RbBSe3 in No. 14, (010) face, 12.3 Å film by MS2 => EA 1.81 eV
WP in I41md, (100) surface, 9.6 Å film by r2SCAN meta-GGA => EA 4.95 eV
TeSe in No. 5, (100) face, 5.6 Å film by DFT (PBE) => EA 5.07 eV
monoclinic sodium hydroxide, (010) face, 8.4 Å film by SCAN => EA 1.25 eV
Cd3SeTe2 in No. 44, (010) face, 13.5 Å film by HSE06@PBE => EA 4.03 eV
CdTe (cadmium telluride), (110) surface slab, about 14 Å thick, with S for the outermost Te by RPBE => EA 4.23 eV
CsRbF2 in No. 166, (11-20) face, 6.3 Å film by HSE06@PBE => EA 0.89 eV
GaAlSb2 in Cm, (010) surface, 6.6 Å film by DFT (PBE) => EA 4.65 eV
argutite (germanium oxide), (100) face, 4.4 Å film by DFT (PBEsol) => EA 5.94 eV
WMoO6 in No. 6, atomically thin sheet, 2 layers by LAK (remark: doubtful) => EA 6.97 eV
LaSbTe in No. 129, (100) face, 8.7 Å film by DFT (PBE) => EA 3.96 eV
LiInTe2 in P3m1, (11-20) surface, 9.0 Å film by DFT-LDA => EA 4.59 eV
WMoSe3Te in Pmc21, sheet, 2 layers by DFT (PBE) (remark: doubtful) => EA 4.28 eV
wurtzite GaN in P63mc, (10-10) surface, 5.5 Å film by HSE06@PBE => EA 3.47 eV; vs experimental value: electron affinity 4.06 eV ((10-10) face, scanning tunnelling spectroscopy in vacuum)
PbSnSSe in R3m, (11-20) surface, 8.4 Å film by r2SCAN meta-GGA => EA 3.46 eV
wurtzite silicon carbide, (10-10) face, 5.4 Å film, hydrogen-capped by DFT (PBE) => EA 1.62 eV
KTiS2 in No. 166, (11-20) face, 5.5 Å film by DFT (PBE) => EA 3.07 eV
indium(III) antimonide-I, (110) face, 4.6 Å film by r2SCAN meta-GGA => EA 3.70 eV; vs experimental value: electron affinity 4.59 eV (single crystal, (110) face, photoelectric threshold minus gap)
Sc2Te3 (scandium(III) telluride) in No. 166, atomically thin sheet, 1 layer by PBE+D3(BJ) => EA 4.76 eV
BiSbTe3 in P2/m, sheet, 2 layers by HSE06 hybrid DFT => EA 4.25 eV
β-gallia, (001) face, 22.3 Å film by rev-vdW-DF2 => EA 5.79 eV; vs experimental value: Ga2O3 (C2/m): electron affinity 4 eV
Pb2SSe in No. 166, (11-20) face, 4.3 Å film by DFT (PBEsol) => EA 3.23 eV
Rb2PtC2 in No. 164, (11-20) face, 8.2 Å film by r2SCAN meta-GGA => EA 1.68 eV
MgCdZnO3 in No. 156, (11-20) face, 9.4 Å film by HSE06@PBE => EA 4.22 eV